{"compound": "CoI2", "space_group": "P-3m1", "method": "DFT (LDA)", "net spin moment [μB per atom]": 0.34}
{"compound": "MnPtNi6", "space_group": "Fm-3m", "method": "WC", "net spin moment [μB per atom]": 0.93}
{"compound": "HfVN2", "space_group": "Pmma", "system": "Pmm2 chemical order, 67% hetero-pairs", "method": "DFT (PBE)", "net spin moment [μB per atom]": 0.17}
{"compound": "Mn2PtNi", "space_group": "P4/mmm", "method": "DFT (PBE)", "remark": "not the ground state", "net spin moment [μB per atom]": 2.03}
{"compound": "BeCo2O4", "space_group": "Fd-3m", "method": "DFT (r2SCAN)", "net spin moment [μB per atom]": 0.00}
{"compound": "VSnS2Se2", "system": "sheet", "method": "AM05", "net spin moment [μB per atom]": 0.13}
{"compound": "Hf2Co12P7", "space_group": "P-6", "system": "FM", "method": "DFT (LDA)", "net spin moment [μB per atom]": 0.16}
{"compound": "WMoCo6", "space_group": "P-6m2", "system": "-0.5% biaxial strain in the (0001) plane", "method": "DFT (PBEsol)", "net spin moment [μB per atom]": 0.19}
{"compound": "MnNbAs2", "space_group": "P-3m1", "system": "+1% (0001) biaxial strain", "method": "DFT (LDA)", "net spin moment [μB per atom]": 0.53}
{"compound": "Li2FeP2S6", "space_group": "P312", "system": "+0.5% (0001) biaxial strain", "method": "DFT (PBEsol)", "net spin moment [μB per atom]": 0.36}
{"compound": "Fe3Ni2", "space_group": "C2/m", "system": "+2.4% (100) biaxial strain", "method": "DFT (r2SCAN)", "net spin moment [μB per atom]": 1.93, "lab value": "unstrained Fe0.6Ni0.4 (alloy, Fm-3m): saturation moment per atom = 1.673 μB (5 K, SQUID magnetometry)"}
{"compound": "CoIr", "space_group": "R-3m", "system": "on the lattice of CoFe", "method": "DFT (PBE)", "remark": "doubtful", "net spin moment [μB per atom]": 0.39}
{"compound": "Gd4Ni3Al16", "space_group": "P4/mmm", "method": "PBE+U", "net spin moment [μB per atom]": 0.00}
{"compound": "CoZn3O4", "space_group": "Pm", "method": "DFT (LDA)", "net spin moment [μB per atom]": 0.00}
{"compound": "VTaSe4", "space_group": "Cmmm", "system": "[001] axis strained uniaxially by -0.75%", "method": "DFT (PBE)", "net spin moment [μB per atom]": 0.29}
{"compound": "LiCuVF6", "space_group": "P321", "method": "PBE+U", "net spin moment [μB per atom]": 0.11}
{"compound": "La3FeAl2O9", "space_group": "P-3m1", "system": "shear strain of +5.4% between the [1-100] and [11-20] directions", "method": "DFT (PBE)", "remark": "doubtful", "net spin moment [μB per atom]": 0.33}
{"compound": "MnAs", "space_group": "P6_3/mmc", "system": "from an initial WZ structure", "method": "MS2", "remark": "not the ground state", "net spin moment [μB per atom]": 1.87, "lab value": "saturation moment per atom = 1.8 μB (polycrystal, 2 K, SQUID magnetometry)"}
{"compound": "Fe4AsPCl2", "space_group": "P4mm", "system": "spins alternating (100) planes", "method": "PBE+D3(BJ)", "net spin moment [μB per atom]": 0.09}
{"compound": "NiFe", "space_group": "Pm-3m", "method": "LAK", "net spin moment [μB per atom]": 1.94, "lab value": "Fe0.5Ni0.5 (alloy, Fm-3m): saturation moment per atom = 1.65 μB (magnetisation)"}
{"compound": "FeTaO4", "space_group": "C2/m", "method": "DFT (PBEsol)", "net spin moment [μB per atom]": 0.83}
{"compound": "GdCu4Ga8", "space_group": "Fmmm", "method": "PBE+U", "net spin moment [μB per atom]": 0.00}
{"compound": "AlB2-type CrB2", "system": "at 16 GPa", "method": "RPBE", "net spin moment [μB per atom]": 0.42}
{"compound": "CrPtS4", "space_group": "P2/m", "method": "LDA (VWN)", "net spin moment [μB per atom]": 0.39}
{"compound": "Ba2TiTaO6", "space_group": "P4/mmm", "system": "under biaxial strain of +2% in the (001) plane, other dimensions fixed", "method": "DFT (PBE)", "net spin moment [μB per atom]": 0.04}
{"compound": "Ni3Fe", "space_group": "Pmmn", "method": "DFT (PBE)", "net spin moment [μB per atom]": 1.16, "lab value": "Ni3Fe (Pm-3m): saturation moment per atom = 1.183 μB (magnetic induction)"}
{"compound": "CrSe2", "space_group": "P-3m1", "system": "+1.5% biaxial strain in the (0001) plane", "method": "DFT (LDA)", "net spin moment [μB per atom]": 0.73}
{"compound": "Ba2OsGaO6", "space_group": "Fm-3m", "method": "DFT (LDA)", "remark": "not the ground state", "net spin moment [μB per atom]": 0.20}
{"compound": "Zr4Cr3N7", "space_group": "C2/m", "system": "-3% uniaxial strain along [100]", "method": "hybrid DFT (HSE06)", "net spin moment [μB per atom]": 0.57}
{"compound": "Li3Mn2Ni2O8", "space_group": "P-1", "method": "PBE+U", "net spin moment [μB per atom]": 0.60}
{"compound": "CdCl2-type NiCl2", "space_group": "R-3m", "system": "-3% biaxial strain in the (0001) plane", "method": "LDA+U", "net spin moment [μB per atom]": 0.67}
{"compound": "BaFe2ZrO6", "space_group": "P4/mmm", "method": "DFT (LDA)", "net spin moment [μB per atom]": 0.46}